Calculated properties

[r2SCAN+rVV10] Be2(CO3)F2 (space group P321): enthalpy of formation = -2.4 eV atom⁻¹
[r²SCAN] HfNiP (space group P6_3/mmc): enthalpy of formation = -1.2 eV atom⁻¹
[r²SCAN] Lu4IrAu3 (space group Pmm2), no spin: enthalpy of formation = -0.9 eV atom⁻¹
[r²SCAN] ScCu4Au (space group P6_3mc): atomic volume = 14 A^3/atom
[constrained RPA (on r2SCAN's bands without spin)] CoF3 (cobalt trifluoride) (space group C2/c), bands: r2scan: on-site Coulomb repulsion U in the frontier d bands from constrained RPA = 5.7 eV, on-site exchange interaction J of the frontier d bands in the constrained random-phase approximation = 0.52 eV, U/W for the frontier d manifold in the constrained random-phase approximation = 1.30
[r2SCAN+rVV10] ScCl3 (scandium chloride) (space group R-3), no spin: volumetric mass density = 2.46 g cm⁻³, cohesive energy = 4.55 eV atom⁻¹; vs observed: ScCl3 (R-3): density = 2.4 g/cm³ (298 K), cohesive energy = 4.45 eV per atom (heats of formation)
[r²SCAN] NaLuO2 (space group R-3m): net spin moment = 0.0 μB per atom
[r2SCAN+rVV10] tetragonal bismuth ferrite: enthalpy of formation = -1.5 eV atom⁻¹
[r2SCAN+rVV10] Cs2PdP2 (space group Cmcm): volumetric mass density = 4.63 g cm⁻³, formation energy with respect to competing phases = -95 meV per atom, cohesive energy = 3.29 eV atom⁻¹
[r2SCAN+rVV10, harmonic] AgBiSeBr2 (space group Cmcm): lowest Γ-point optical phonon frequency (r2SCAN, negative if imaginary) = -19 cm^-1, highest Γ-point phonon frequency without LO-TO splitting (r2SCAN) = 220 cm^-1, r2SCAN minimum phonon frequency ω_min over cell-doubling modes (< 0 if imaginary) = -5 cm^-1, largest imaginary phonon frequency (r2SCAN, given as negative, 0 if none) = -19 cm^-1, upper limit of the r2SCAN phonon spectrum = 220 cm^-1
[r²SCAN] CsCaBi (space group P4/nmm): volumetric mass density = 4.63 g cm⁻³, formation energy with respect to competing phases = -128 meV per atom, cohesive energy = 2.61 eV atom⁻¹
[r²SCAN] Ni3CdB (space group Pm-3m): elastic shear modulus = 52 GPa, elastic modulus = 142 GPa
[r2SCAN+D4] TiZn2 (space group R3m): enthalpy of formation = 0.0 eV atom⁻¹
[r²SCAN] ZrTiC2 (space group P63/mmc): enthalpy of formation = -0.8 eV atom⁻¹
[r2SCAN+rVV10] CuGaI4 (space group P-42c): atomic volume = 35 A^3/atom; vs observed: CuGaI4 (I-4): volume = 35.91 Å³/atom (diffraction)
[r²SCAN] NaTl2Bi (space group P4/mmm): volumetric mass density = 9.07 g cm⁻³, cohesive energy = 2.04 eV atom⁻¹, DOS(E_F) = 0.61 per eV per atom
[GGA-PBE] C11b Hf2Cu: elastic shear modulus = 57 GPa, elastic modulus = 148 GPa
[r2SCAN+rVV10] Na2(N3)I (space group P2_1/c): atomic volume = 20 A^3/atom
[the free ion's multiplets] M'-europium orthotantalate: free-ion μ_eff of the f ion at 300 K = 3.1 μB
[r²SCAN] PbCu2O3 (space group C2/c): enthalpy of formation = -0.9 eV atom⁻¹
[HSE] Cs2AgBiBr6 (space group Fm-3m): calculated minimum direct band gap = 3.20 eV; vs observed: Cs2AgBiBr6 (Fm-3m): smallest direct gap = 2.5 eV (film, optical absorption)
[r2SCAN+U] CsAgMnF7 (space group P2_1/m) (remark: the magnetic order is undecided): max. atomic moment = 2.46 μB, magnetic polarization J = 0.00 T, E(lowest non-FM order) − E(FM) = 0.0 meV per magnetic atom
[r²SCAN] FeAu(CN)3 (space group P-1): enthalpy of formation = 0.4 eV atom⁻¹
[r2SCAN+rVV10] Li7Y3Ag2P6 (space group P31m): atomic volume = 16 A^3/atom